Compound, Space group, System, Method, Remark, Calculated electronic band gap [eV], lab value
ordered AlSb0.75As0.25, Amm2, +1.6% (001) biaxial strain, HSE06, -, 0.84, -
MgGeHf2O6, R3, -, LDA, -, 2.94, -
CsH2PO4 (cesium dihydrogen phosphate), P2_1/m, -0.75% (001) biaxial strain, revPBE+D3(BJ), -, 5.45, -
AuInSTe, R3m, at 1.5 GPa, PBE, -, 0.00, -
ordered LiTa0.5Nb0.5S3, R3, -, HSE06@PBE, -, 1.75, -
ordered W0.5Mo0.5SeTe, P3m1, +2.25% (0001) biaxial strain, PBE0, -, 1.62, -
cinnabar-type mercury telluride, -, -, PBE+D3(BJ), -, 0.34, "HgTe (F-43m): band gap = 0 eV (a semimetal, at an unstated temperature)"
RuCuTi2, P4/mmm, fixed RuCuAl2 cell, PBE, -, 0.00, -
ordered Sn0.5Si0.5O2, C2, -1.5% (100) biaxial strain, HSE06@PBE, -, 4.19, -
Fe3NiB4, Imm2, -3% uniaxial strain along [001], PBEsol, -, 0.00, -
CuPt-type In0.5Al0.5P, -, -4.5% (0001) biaxial strain, GW (G0W0@PBEsol), -, 1.36, "In0.5Al0.5P (alloy, F-43m): smallest direct gap = 2.61 eV (film, 6e+17 carriers per cm³, p-type cladding layer in laser structure, photoreflectance)"
ordered Ge0.75Sn0.25, P-3m1, -0.8% (0001) biaxial strain, PBEsol, -, 0.00, -
ZnFe2Se4, Fd-3m, -, LDA, -, 0.00, -
MgPtAgGa, F-43m, at 2 GPa, revPBE, -, 0.00, -
rock-salt lanthanum phosphide, Fm-3m, -1.2% (001) biaxial strain, PBE0, "doubtful: the step to a band edge, which was taken from another method's bands, may not hold here", 0.73, -
InNbC2, P6_3mc, -, HSE06@PBE, -, 1.19, -
Sr2InTaO6, C2/m, -, HSE06@PBE, -, 5.59, "Sr2InTaO6 (P21/c): band gap = 3.84 eV (powder, diffuse reflectance)"
AgInCuSn, Pm, external pressure of 1 GPa, SCAN, -, 0.00, -
AgCd2AlS4, Pmn2_1, -, HSE06@PBE, -, 2.58, -
thiospinel CuTi2S4, Fd-3m, +1% biaxial strain in the (001) plane, PBE, -, 0.00, "unstrained CuTi2S4 (spinel, Fd-3m): band gap = 0 eV (metallic, no gap)"
Ta3RuS7Se, P3m1, -, PBE+D3(BJ), -, 0.00, -
Ga2AlP2As, P3m1, fixed In2AlP2As cell, GW (G0W0@PBE), -, 0.53, -
wurtzite CdS, P63mc, -, WC, -, 1.06, band gap = 2.4 eV (295 K)
Hf3Ru2N5, Immm, -, MS2, -, 0.00, -
Ba2OS, R-3m, -, PBEsol, -, 1.91, -
HgSe2, Pa-3, -, HSE06, "doubtful: the step to a band edge, which was taken from another method's bands, may not hold here", 0.00, -
WMo3S8, P-6m2, -, r2SCAN, -, 0.89, -
HfTa3O8, Pmmm, -3% uniaxial strain along [010], PBE, -, 0.00, -
fluorite CdF2, Fm-3m, -, GW (G0W0@PBE), -, 5.40, band gap = 8.0 eV (approximate)
2H-indium arsenide, -, -0.5% (0001) biaxial strain, WC, -, 0.00, "InAs (wurtzite, P63mc): band gap = 0.44 eV (nanostructure, 300 K, polarized photocurrent spectroscopy)"
GaB2PAs2, P3m1, -, r²SCAN+D3(BJ), -, 0.80, -
GeSn2N4, P2_1/m, external pressure of 5 GPa, HSE06@PBE, -, 2.07, -